Computed values

CdGa4Bi4Te (R3m) by HISS → cell volume per atom 32.0 Å³ per atom
ordered CaHg₀.₅Zn₀.₅S₂ (R3m, rhombohedral) by r2SCAN meta-GGA → direction-averaged hole mass m_h (harmonic mean) 0.451 m_0
CaIrGa3 (I4mm) by DFT (PBEsol) → elastic stiffness c33 142.2 GPa, elastic stiffness c44 26.65 GPa, free-carrier plasma energy averaged over all directions 5.540 eV, ω_p (basal plane) 5.777 eV, Drude plasma frequency for light polarized along c 5.035 eV, orientationally averaged ρλ figure of merit 11.34 10⁻¹⁶ Ω m²
2H-carborundum (P6₃mc, hexagonal), biaxially strained by -0.75% in the (112̄0) plane by r2SCAN meta-GGA (remark: without LO-TO splitting) → highest optical phonon frequency at Γ 864 cm-1; vs experiment: unstrained SiC (3-layer polytype, F-43m): highest zone-centre phonon 795 cm⁻¹ (Raman)
aluminium niobate (AlNbO₄) (F4̄3m, cubic) by BLYP (remark: doubtful) → direction-averaged hole mass m_h (harmonic mean) 2.185 m_0
silicon monoarsenide (SiAs) (I4mm, tetragonal) by GAM (remark: without LO-TO splitting) → highest optical phonon frequency at Γ 358 cm-1
Co5 Cu4 La2 Ni1 (Cmmm, orthorhombic) by HSE06 hybrid DFT (remark: doubtful: it includes the strain energy of another functional's geometry) → enthalpy of formation -0.19 eV per atom
Au1 Ca2 Cu1 P2 (P6̄m2, hexagonal) by SevenNet-0 (machine-learned potential) → cell volume per atom 19.9 Å³ per atom
In2 Pb1 Sn1 (I4̄m2, tetragonal), under uniaxial strain of +2% in the [010] direction by HSE06 hybrid DFT (remark: doubtful) → average v_F 10.58 10⁵ m/s, strain energy E_s 0.069 meV per atom
ordered Al₀.₅In₀.₅Zr₂C (P6̄m2, hexagonal) by r²SCAN+rVV10 → enthalpy of formation -0.83 eV per atom
Ge1 Pb3 S3 Se1 (Pmmm, orthorhombic) by DFT (PBEsol) → cell volume per atom 24.8 Å³ per atom
Cr1 F6 W1 (R3̄, rhombohedral) by r2SCAN meta-GGA → largest on-site spin moment 2.646 μ_B
Li2 Sb1 Se1 Te3 Y1 (Pm, monoclinic) by r2SCAN meta-GGA → mean nearest-neighbour (NN) distance of tellurium for a coordination number of 6 3.104 angstrom, mean nearest-neighbour (NN) distance of selenium for a coordination number of 6 2.866 angstrom
lithium orthothiophosphate (Li₃PS₄) (P4̄3m, cubic) by DFT (PBEsol) (remark: without LO-TO splitting) → highest optical phonon frequency at Γ 570 cm-1
Be3 Hg1 S3 Te1 (R3m, rhombohedral) by SevenNet-l3i5 (machine-learned potential) → enthalpy of formation -0.71 eV per atom
Ag1 Al7 (P1̄, triclinic) by HSE06 hybrid DFT → electronic DOS in a window of about ±0.2 eV centered on the Fermi energy 0.339 states/eV per atom